1. FeCr3 (Cmcm, No. 63), -2.4% biaxial strain in the (001) plane: MVS (remark: doubtful) spin polarization ratio near the Fermi energy 41.86 %, highest spin magnetic moment among all atomic sites 2.346 Bohr magnetons
2. Au2PbSiS4 (I222, No. 23): r2SCAN meta-GGA formation enthalpy -0.47 eV per atom
3. CaCu2In (R-3m): GGA-PBEsol Debye temperature from elastic constants 262.9 K
4. CdCa2PSb (Cmc21, No. 36), +1% uniaxial strain along [100]: r2SCAN meta-GGA calculated lowest direct band-gap energy E_dir 1.159 eV
5. Al4RhCuMo10 (I-42m, No. 121): GGA-PBEsol near-Fermi-level density of states (DOS, window half-width ≈ 0.4 eV) 0.616 states/eV per atom
6. Ag2HfS2Se (C2/m), +1% uniaxial strain along [010]: GGA-PBEsol average electron effective mass 0.38 m₀
7. SnTi4Sb (P-6m2, No. 187): GGA-PBEsol near-Fermi-level density of states (DOS, window half-width ≈ 0.2 eV) 1.136 states/eV per atom
8. Ta4V5 (I4/mmm): r2SCAN meta-GGA formation enthalpy 0.04 eV per atom
9. CaLaCo4Ge4 (P4/mmm): HSE06 hybrid DFT calculated VBM–CBM gap 0.00 eV
10. RuV2 (P-3m1, No. 164): GGA-PBEsol formation enthalpy -0.23 eV per atom
11. alpha-PbO (P4/nmm, No. 129), -2% uniaxial strain along [110]: DFT-LDA E_strained − E_unstrained 3.418 meV per atom, tension-positive uniaxial stress -2.912 GPa
12. HfSrF6 (R-3, No. 148): r2SCAN meta-GGA (remark: doubtful) direction-averaged hole mass m_h (harmonic mean) 6.341 m₀
13. Na2FeC5N6H4O3 (Pnnm, No. 58), -2% biaxial strain in the (001) plane: GGA-PBEsol (remark: without LO-TO splitting) highest phonon wavenumber at q = 0 (without LO–TO splitting) 3666 cm⁻¹ [experiment: unstrained Na2FeC5N6H4O3 (Pnnm): highest zone-centre phonon = 3630 cm⁻¹ (FTIR)]
14. C3H5AuClN (P21/m, No. 11): r2SCANh calculated lowest direct band-gap energy E_dir 4.659 eV
15. LaZrNO2 (Imma): GGA-PBEsol formation enthalpy -2.84 eV per atom
16. Cd2SiO4 (Pbam): r2SCAN meta-GGA density ρ 6.913 g/cc, mean NN distance 1.939 angstrom, lattice parameter a 5.449 angstrom, length of lattice vector b 9.587 angstrom, cell parameter along the c axis 2.915 angstrom, mean Si-site bond distance (CN = 6) 1.844 angstrom